First-principles data

compound & space group & system & theory & calculated band-gap energy [eV] & experiment \\
\hline
rock-salt zirconium(III) nitride & Fm-3m & (001)-oriented surface, 6.8 Å thin film & PBE+rVV10L & 0.00 & bulk ZrN (NaCl type, Fm-3m): band gap = 0 eV (a metal, no gap) \\
cadmium metastannate & C2/m & - & HSE06@PBE & 2.07 & CdSnO3 (Pnma): optical gap = 3.0 eV (at an unstated temperature) \\